formula & symmetry & system & functional & remark & result & expt. \\
\hline
In1 Ni2 & No. 227 & - & DFT-PBEsol & without LO-TO splitting & highest optical phonon frequency at Γ 335 1/cm & - \\
luzonite-type In0.75Ga0.25As & No. 215 & - & TPSS & - & computed energy band gap 0.00 eV & In0.75Ga0.25As (alloy, F-43m): band gap = 0.57 eV (13 K, photoluminescence) \\
Au4 Sc1 Zr3 & No. 107 & - & DFT-r2SCAN & - & density 11.55 g/cm3; average nearest-neighbour interatomic distance 2.857 angstrom; unit-cell edge length a 5.017 angstrom; lattice parameter c 12.64 angstrom; mean nearest-neighbour (NN) distance of zirconium for a coordination number of 14 3.186 angstrom; mean nearest-neighbour (NN) distance of scandium for a coordination number of 14 3.183 angstrom & - \\
CsMgSbBr6 & P312 & at 6 GPa & DFT-HSE06 & - & computed minimum direct band gap 3.208 eV & - \\
ordered GaAs0.5Sb0.5 & No. 156 & +1.2% uniaxial strain parallel to [11-20] & r²SCAN+D3(BJ) & - & total energy per atom referenced to zero strain 0.995 meV atom⁻¹; longitudinal stress in uniaxial tension (+) or compression (−) 1.052 GPa & - \\
Ag3 Au1 Nb1 & No. 8 & - & PET-OMat-S (machine-learned potential) & - & atomic volume 17.8 A^3/atom & - \\
MgCdZn3S5 & R3m & - & r²SCANh & - & computed energy band gap 2.91 eV & - \\
Ca2 Ge1 O10 Pb1 Zr2 & No. 1 & - & DFT (LDA) & - & atomic volume 13.1 A^3/atom & - \\
Li3SbS4 (lithium thioantimonate) & No. 215 & under biaxial strain of +1% in the (001) plane & PBEsol+D3(BJ) & - & computed energy band gap 1.19 eV & - \\
Ir1 Pr1 Pt1 & No. 74 & - & r²SCAN+SOC & - & net magnetic moment μ 0.74 μ_B/atom & - \\
B19 MoRh & - & +1.2% uniaxial strain parallel to [010] & DFT-PBEsol & - & d_max from Rh to its first coordination shell 2.760 angstrom; mean transverse strain ε_trans -0.264 % & - \\
CsNa4Cl5 & Immm & - & DFT-r2SCAN & - & E_f -2.04 eV atom⁻¹ & - \\